| Formula | Space group | Case | Theory | Computed minimum direct band gap [eV] | experiment |
|---|---|---|---|---|---|
| rhombohedral BN | - | isolated sheet, 2-layer-thick film | DFT (LDA) | 4.366 | BN (hexagonal (layered), P63/mmc): smallest direct gap = 6.42 eV (film, 300 K, photocurrent excitation spectroscopy) |
| LiGaO2 | P41212 | (001) surface, 8.0 Å film | HSE06@PBE | 4.365 | bulk LiGaO2 (orthorhombic, Pna21): band gap = 5.6 eV |